We ran MS0 on rock-salt ZrC (space group #225) and found that its mean atomic volume is 13 Å³ per atom. In the lab, it shows a volume of 12.98 Å³/atom (298 K, diffraction).
We ran PET-OMat-S (machine-learned potential) on IrRhCdAl (space group F-43m) and found that its compression modulus is 181 GPa.
When hexagonal RbCdP (space group #194) is calculated with PBEsol, the mean atomic volume is 29 Å³ per atom.
When monoclinic TeS2 (space group #5) is calculated with M08-HX, the computed band-gap energy is 4.3 eV.
When monoclinic HgTl2PbCl4 (space group #12) (biaxial ε∥ = -1%, (100) plane) is calculated with GW (G₀W₀@HSE06), the computed direct band gap is 4.012 eV.
When orthorhombic ordered YSc0.5In0.5N2 (space group #65) is calculated with SevenNet-l3i5 (machine-learned potential), the ΔHf is -1.2 eV atom⁻¹.
We ran mBEEF on tetragonal Zr2MoAu (space group #123) and found that its ΔHf is -0.4 eV atom⁻¹.
We ran PBEsol+D3(BJ) on trigonal ordered GaTe0.25S0.75 (space group #156) and found that its softest optical mode frequency at q = 0 (negative if unstable) is 26.52 cm-1.
When AgCuMn2O4 (space group P-6m2) is calculated with PBEsol (remark: not the ground state), the net magnetic moment μ is 1.0 μB per atom.
When hexagonal SrPdIn (space group #187) is calculated with HSE06, the density of states N(E) averaged over approximately EF ± 0.2 eV is 0.568 states/eV per atom and the mean Fermi speed is 6.599 10⁵ m/s.
We ran OFR2 on rhombohedral MgLu2SnO6 (space group #148) (remark: doubtful) and found that its hole effective mass (harmonic mean over directions) is 1.996 m_e.
We ran r2SCAN on orthorhombic Al3NPAs (space group #44) and found that its mean atomic volume is 17 Å³ per atom.
When orthorhombic ordered Sc0.25Ga0.5Al0.25N (space group #65) (biaxial ε∥ = +3%, (010) plane) is calculated with PET-MAD-S 1.6 (machine-learned potential), the softest optical mode frequency at q = 0 (negative if unstable) is 102.5 cm-1.
When wurtzite CdTe (biaxial ε∥ = +3%, (11-20) plane) is calculated with Stillinger-Weber (force field) (remark: without LO-TO splitting), the highest phonon wavenumber at q = 0 (without LO–TO splitting) is 164 cm-1. In the lab, unstrained CdTe (F-43m) shows a highest zone-centre phonon of 141 cm⁻¹ (Raman scattering).
We ran vdW-DF3-opt1 on orthorhombic AuBiOTe (space group #67) (at 3 GPa) and found that its mean atomic volume is 21 Å³ per atom.
We ran GW (G₀W₀@r2SCAN) on rhombohedral Sc2YAl2N5 (space group #160) and found that its computed direct band gap is 2.108 eV.
We ran HSE06 on hexagonal CaCdSi (space group #194) and found that its compression modulus is 50 GPa.
We ran PBEsol on Na2InBi (space group Cmcm) and found that its density ρ is 5.351 g/cc, its mean nearest-neighbour (NN) spacing is 3.152 Å, its cell length a is 9.369 Å, its b-axis length is 8.375 Å, its c-axis length is 5.850 Å and its mean bond length between the In site and its 4 nearest neighbours is 3.066 Å.
When hexagonal Hf4GeC2S (space group #187) is calculated with HSEsol, the density of states N(E) averaged over approximately EF ± 0.2 eV is 0.273 states/eV per atom.
When orthorhombic TiIr (space group #65) (biaxially strained by +1.5% in the (001) plane, cell otherwise fixed) is calculated with HSE06 (remark: without LO-TO splitting), the highest phonon wavenumber at q = 0 (without LO–TO splitting) is 307 cm-1.
We ran r2SCAN on monoclinic AlInSi2O7 (space group #5) and found that its compression modulus is 184 GPa.
We ran LDA on orthorhombic Sc3GeSe2 (space group #71) (remark: without LO-TO splitting) and found that its highest phonon wavenumber at q = 0 (without LO–TO splitting) is 269 cm-1.
We ran r2SCAN+D3(BJ) on trigonal TiSnS4 (space group #156) (biaxial ε∥ = -2%, (0001) plane) and found that its strain energy is 9.703 meV atom⁻¹ and its mean in-plane normal stress in the tension-positive convention is -3.776 GPa.
When Ag3Al (space group I4/mmm) is calculated with HSE06, the density of states N(E) averaged over approximately EF ± 0.2 eV is 0.262 states/eV per atom and the mean Fermi speed is 13.29 10⁵ m/s.
We ran PBEsol on tetragonal LaY4Ag (space group #123) and found that its elastic stiffness coefficient c33 is 50.03 GPa, its elastic stiffness coefficient c44 is 33.71 GPa, its unscreened plasma energy averaged over polarisation directions is 3.259 eV, its basal-plane Drude plasma energy ħω_p is 3.602 eV, its c-axis Drude plasma frequency is 2.431 eV and its direction-averaged resistivity scaling figure of merit (ρ0λ) is 14.52 10⁻¹⁶ Ω m².
When cubic Rb3RhH6 (space group #225) is calculated with PET-OMat-S (machine-learned potential), the compression modulus is 21 GPa.
When tetragonal Ca2AlC4 (space group #139) is calculated with PBEsol, the density of states N(E) averaged over approximately EF ± 0.2 eV is 0.539 states/eV per atom.
We ran PBEsol on orthorhombic GeO2 (space group #46) (-2% [100] uniaxial strain) and found that its strain energy is 1.035 meV atom⁻¹ and its longitudinal stress in uniaxial tension (+) or compression (−) is -0.798 GPa.
When hexagonal SrPdAs (space group #194) (lattice fixed to that of SrPdP) is calculated with optB88-vdW, the softest optical mode frequency at q = 0 (negative if unstable) is 54.94 cm-1.
We ran DD-RSH-CAM on orthorhombic Ba3Sn2O7 (space group #65) (biaxially strained by +2% in the (001) plane, cell otherwise fixed) and found that its computed direct band gap is 4.773 eV.
When NiAgCu2 (space group P2/m) is calculated with PBEsol, the ΔHf is 0.1 eV atom⁻¹.
We ran HSE06 on monoclinic ordered AlSb0.25P0.75 (space group #4) (remark: without LO-TO splitting) and found that its highest phonon wavenumber at q = 0 (without LO–TO splitting) is 436 cm-1.